Calculated properties

Experiment gives Na2In2GeS6 (Cc) a = 12.165, b = 7.821, c = 12.236 Å (single crystal, 293 K, single-crystal X-ray diffraction, on the paper's own axes).
Q: What does LAK give for Na2In2GeS6 (Cc)?
A: The unit-cell edge length a is 12.336 Å, the cell length b is 7.828 Å, the c is 12.522 Å and the lattice parameter β is 109.43 deg.

Experimentally, Mg2Si (Fm-3m) has a = 6.35 Å (β (antifluorite), precipitate in Al alloy matrix).
Q: What does B3LYP give for cubic magnesium silicide?
A: The unit-cell edge length a is 6.363 Å.

Experimentally, Au2HfAl (Fm-3m) has a = 6.55 Å (Cu2AlMn type, from two-phase alloy of this nominal composition, X-ray powder diffraction).
Task: estimate the OFR2 result for Au2HfAl (Fm-3m, no. 225).
Answer: unit-cell edge length a 6.538 Å

In the lab, AgInSe2 (I-42d) shows a = 6.102, c = 11.69 Å (chalcopyrite, 298 K).
Q: What does r²SCAN give for tetragonal silver indium selenide?
A: The unit-cell edge length a is 6.156 Å and the c is 11.858 Å.

Experimentally, NdFeO3 (Pnma) has a = 5.578, b = 7.764, c = 5.455 Å (295 K, powder XRD, on the paper's own axes).
Task: estimate the PBE result for neodymium orthoferrite (Pnma, no. 62).
Answer: unit-cell edge length a 5.699 Å and c 5.459 Å

In the lab, Cd12Ge17B8O58 (P-4) shows a = 14.928, c = 4.697 Å (293 K, diffraction).
Q: What does LDA give for Cd12Ge17B8O58 (P-4, no. 81)?
A: The unit-cell edge length a is 14.780 Å and the c is 4.667 Å.

In the lab, LiGaS2 (Pna21) shows a = 6.516, b = 7.864, c = 6.221 Å (powder X-ray diffraction, on the paper's own axes).
Q: What does PBE give for beta-NaFeO2-type lithium thiogallate?
A: The unit-cell edge length a is 6.596 Å, the cell length b is 7.918 Å and the c is 6.300 Å.

In experiments on Rb3Sb2Br9 (P-3m1), a = 7.939, c = 9.718 Å (diffraction).
Q: What does B3LYP give for Rb3Sb2Br9 (P-3m1, no. 164)?
A: The unit-cell edge length a is 8.187 Å and the c is 9.960 Å.

As measured, BeTe (F-43m) has a = 5.627 Å (B3).
Q: What does PBE+D3 give for zinc-blende beryllium telluride?
A: The unit-cell edge length a is 5.582 Å.

Task: estimate the SCAN result for BaAl4Se7 (Pc, no. 7).
Answer: unit-cell edge length a 7.673 Å, cell length b 6.565 Å, c 14.798 Å and lattice parameter β 121.11 deg

In the lab, Ta2Al (P42/mnm) shows a = 9.828, c = 5.232 Å (Nb2Al type).
Task: estimate the SCAN result for sigma-Ta2Al (P42/mnm, no. 136).
Answer: unit-cell edge length a 9.837 Å and c 5.152 Å

Experimentally, CoGa3 (P42/mnm) has a = 6.23, c = 6.431 Å.
Q: What does BLYP give for CoGa3 (P42/mnm)?
A: The unit-cell edge length a is 6.377 Å and the c is 6.700 Å.

Q: What does revTPSS give for ammonium chloride phase III?
A: The unit-cell edge length a is 3.864 Å.

In the lab, BiFeO3 (R3c) shows a = 5.571, c = 13.858 Å (rhombohedrally distorted perovskite, single crystal, hexagonal setting, single-crystal diffraction).
Q: What does PBEsol give for rhombohedral BiFeO3 (R3c)?
A: The unit-cell edge length a is 5.544 Å and the c is 13.649 Å.

Experiment gives NiS (R3m) a = 9.616, c = 3.152 Å (millerite, 298 K, X-ray diffraction).
Task: estimate the revTPSS result for millerite (nickel(II) sulfide) (R3m, no. 160).
Answer: unit-cell edge length a 9.473 Å and c 3.107 Å

Experimentally, Nd3Ni13B2 (P6/mmm) has a = 5.005, c = 10.904 Å (hexagonal, X-ray diffraction).
Task: estimate the r2SCAN+D4 result for Nd3Ni13B2 (P6/mmm, no. 191).
Answer: unit-cell edge length a 4.977 Å and c 10.801 Å

As measured, Ti2GeC (P63/mmc) has a = 3.078, c = 12.934 Å (298 K).
Q: What does PBE give for MAX-phase Ti2GeC?
A: The unit-cell edge length a is 3.088 Å and the c is 13.022 Å.

Experimentally, SnNb2O6 (C2/c) has a = 17.12 Å (film, 20 nm, X-ray diffraction, on the paper's own axes).
Q: What does revPBE+D3 give for foordite tin niobate?
A: The unit-cell edge length a is 17.142 Å, the cell length b is 4.895 Å, the c is 5.592 Å and the lattice parameter β is 91.07 deg.

Task: estimate the PBE0 result for KAsSe2 (Cc, no. 9).
Answer: unit-cell edge length a 7.871 Å, cell length b 11.170 Å, c 12.725 Å and lattice parameter β 106.82 deg

In experiments on LiZnN (F-43m), a = 4.88 Å (antifluorite type).
Q: What does MS2 give for LiZnN (F-43m)?
A: The unit-cell edge length a is 4.852 Å.

Experiment gives As2S3 (P21/c) a = 4.22, b = 9.57, c = 11.46 Å (monoclinic layered orpiment, powder XRD, on the paper's own axes).
Q: What does HSEsol give for orpiment (arsenic trisulfide)?
A: The unit-cell edge length a is 4.272 Å, the cell length b is 9.764 Å, the c is 12.066 Å and the lattice parameter β is 110.28 deg.

Experimentally, Sr3(PO4)2 (R-3m) has a = 5.388, c = 19.786 Å (palmierite).
Q: What does AM05 give for α-strontium phosphate?
A: The unit-cell edge length a is 5.395 Å and the c is 19.805 Å.

Measurements on Tl3TaS4 (I-43m) find a = 7.67 Å (diffraction).
Q: What does r²SCAN give for Tl3TaS4 (I-43m, no. 217)?
A: The unit-cell edge length a is 7.755 Å.

As measured, NbS2Cl2 (C2/m) has a = 6.278, b = 11.091, c = 6.693 Å (crystal structure determination, on the paper's own axes).
Task: estimate the r²SCAN result for NbS2Cl2 (C2/m).
Answer: unit-cell edge length a 6.316 Å, cell length b 11.147 Å, c 7.000 Å and lattice parameter β 110.61 deg